Computed values

At the LDA level, ZrSeS (space group P$\bar{3}$m1) shows a N(E) within ~0.4 eV of E$_F$ of 0.449 states/eV per atom. According to SCAN, ZrTiNb4N6 (space group C2) (at 9 GPa) has a N(E) within ~0.4 eV of E$_F$ of 0.345 states/eV per atom. According to vdW-DF-cx, SrVP$_2$ (space group Cmce) has a N(E) within ~0.4 eV of E$_F$ of 0.599 states/eV per atom. At the LDA level, Fe$_3$Se$_4$ (space group C2/m) (ferromagnetic) shows a N(E) within ~0.4 eV of E$_F$ of 0.978 states/eV per atom, a spin polarisation in the vicinity of the Fermi level of -13.62 % and a largest single-site spin moment (m$_{max}$) of 0.930 μ_B. In experiments on Fe3Se4 (monoclinic Cr3S4 type, C2/m), the ordered moment is 2.89 μB (powder, for Fe, 4.2 K, neutron diffraction). According to rev-vdW-DF2, Nb2W2S7Se (space group P3m1) (+1.5% uniaxial strain along [1-100]) (remark: doubtful) has a N(E) within ~0.4 eV of E$_F$ of 0.364 states/eV per atom. At the rSCAN level, Co$_2$AgPd (space group P2/m) (ferromagnetic) shows a N(E) within ~0.4 eV of E$_F$ of 0.860 states/eV per atom, a spin polarisation in the vicinity of the Fermi level of -70.14 % and a largest single-site spin moment (m$_{max}$) of 2.152 μ_B. According to PBEsol, Na$_2$Nb$_3$S$_6$ (space group R32) (+2% axial strain along [0001] at fixed cross-section) (remark: doubtful) has a N(E) within ~0.4 eV of E$_F$ of 0.303 states/eV per atom. According to PBE, Al$_4$Hf$_3$C$_6$ (space group R$\bar{3}$m) has a N(E) within ~0.4 eV of E$_F$ of 0.141 states/eV per atom. At the PBE level, W$_6$C$_5$ (space group C2/m) (uniaxially strained by +1.5% along [100]) shows a N(E) within ~0.4 eV of E$_F$ of 0.355 states/eV per atom, an elastic strain energy of 3.788 meV atom⁻¹ and a uniaxial stress (tension positive) of 7.032 GPa. At the LDA level, Sn$_2$GeSi (space group Cm) (uniaxially strained by +1.6% along [100]) shows a N(E) within ~0.4 eV of E$_F$ of 0.073 states/eV per atom. At the PBEsol level, Pt4B3 (space group C2/c) shows a N(E) within ~0.4 eV of E$_F$ of 0.229 states/eV per atom. At the WC level, HfMoN$_2$ (space group P$\bar{6}$) (uniaxially strained by +1% along [0001]) shows a N(E) within ~0.4 eV of E$_F$ of 0.199 states/eV per atom, an elastic strain energy of 1.913 meV atom⁻¹ and a uniaxial stress (tension positive) of 5.135 GPa. According to r2SCAN, CdCrSSe (space group R3m) has a N(E) within ~0.4 eV of E$_F$ of 0.312 states/eV per atom and a largest single-site spin moment (m$_{max}$) of 3.242 μ_B. According to PBE, HfMgZn$_4$ (space group Pmma) ((001) biaxial strain, ε = +1.5%) has a N(E) within ~0.4 eV of E$_F$ of 0.494 states/eV per atom, an elastic strain energy of 3.443 meV atom⁻¹ and a direction-averaged in-plane stress σ$_{ip}$ (positive for tension) of 2.290 GPa. According to revPBE, MnCo$_2$NiAl$_4$ (space group Pmmm) (Pmmm-type ordering) has a N(E) within ~0.4 eV of E$_F$ of 0.500 states/eV per atom, a spin polarisation in the vicinity of the Fermi level of -27.40 % and a largest single-site spin moment (m$_{max}$) of 1.303 μ_B. At the PBEsol level, Mn$_3$ZnC (space group Pm$\bar{3}$m) (spin-paired calculation) shows a N(E) within ~0.4 eV of E$_F$ of 1.549 states/eV per atom. According to vdW-DF2, HfZr3Se8 (space group Cmmm) (remark: doubtful) has a N(E) within ~0.4 eV of E$_F$ of 0.382 states/eV per atom. At the optB88-vdW level, ZrPbTe$_4$ (space group Cmc2$_1$) (same cell size and shape as ZrGeTe$_4$) shows a N(E) within ~0.4 eV of E$_F$ of 0.239 states/eV per atom. According to LDA, Ta3NbS7Se (space group P3m1) (-1.5% biaxial strain in the (0001) plane) (remark: doubtful) has a N(E) within ~0.4 eV of E$_F$ of 0.647 states/eV per atom. According to PBE, CrWHfN$_3$ (space group P3m1) (remark: not the ground state; doubtful: the run may have ended in a false, metastable or unconverged electronic or spin state) has a N(E) within ~0.4 eV of E$_F$ of 0.785 states/eV per atom and a largest single-site spin moment (m$_{max}$) of 0.063 μ_B. At the r2SCAN level, TiNb$_2$N$_3$ (space group C2/m) shows a N(E) within ~0.4 eV of E$_F$ of 0.422 states/eV per atom. According to PBEsol, PtCoNi$_2$Si$_8$ (space group R3m) (at 6 gigapascals) has a N(E) within ~0.4 eV of E$_F$ of 0.210 states/eV per atom. According to PBE, Ga$_3$Al$_3$N$_5$P (space group P3m1) (+1% axial strain along [1$\bar{1}$00] at fixed cross-section) has a N(E) within ~0.4 eV of E$_F$ of 0.051 states/eV per atom, an elastic strain energy of 1.002 meV atom⁻¹ and a uniaxial stress (tension positive) of 2.676 GPa. According to r2SCAN, Ti$_3$V$_3$C$_4$Si$_2$ (space group P3m1) has a N(E) within ~0.4 eV of E$_F$ of 0.428 states/eV per atom. According to PBE+D3(BJ), SrZn$_2$ (space group Cmmm) has a N(E) within ~0.4 eV of E$_F$ of 0.696 states/eV per atom. According to LDA, CuGaO2 (space group P3m1) (+0.5% biaxial strain in the (0001) plane) has a N(E) within ~0.4 eV of E$_F$ of 0.414 states/eV per atom and a largest single-site spin moment (m$_{max}$) of 0.000 μ_B. According to PBEsol, Y$_2$C$_3$ (space group I$\bar{4}$3d) (-1.5% axial strain along [111] at fixed cross-section) has a N(E) within ~0.4 eV of E$_F$ of 0.350 states/eV per atom, an elastic strain energy of 1.741 meV atom⁻¹ and a uniaxial stress (tension positive) of -2.988 GPa. At the LDA level, HfZr$_2$TaO$_8$ (space group P$\bar{4}$m2) (-3% (100) biaxial strain, out-of-plane dimension fixed) (remark: doubtful) shows a N(E) within ~0.4 eV of E$_F$ of 0.299 states/eV per atom. At the r2SCAN level, HfTiMo$_2$Si$_8$ (space group Pm) ((100) biaxial strain, ε = -0.8%) shows a N(E) within ~0.4 eV of E$_F$ of 0.368 states/eV per atom, an elastic strain energy of 1.480 meV atom⁻¹ and a direction-averaged in-plane stress σ$_{ip}$ (positive for tension) of -1.977 GPa. According to LDA, ZrCo$_6$Ge$_3$Si$_3$ (space group P$\bar{6}$m2) (uniaxially strained by -0.8% along [1$\bar{1}$00]) has a N(E) within ~0.4 eV of E$_F$ of 0.663 states/eV per atom, an elastic strain energy of 0.760 meV atom⁻¹ and a uniaxial stress (tension positive) of -2.554 GPa. At the PBE+D3(BJ) level, Ge$_4$S$_5$Te$_3$ (space group Pm) shows a N(E) within ~0.4 eV of E$_F$ of 0.344 states/eV per atom. According to r2SCAN, Ru3NiSi8 (space group Cmmm) (at 5 GPa) has a N(E) within ~0.4 eV of E$_F$ of 0.374 states/eV per atom.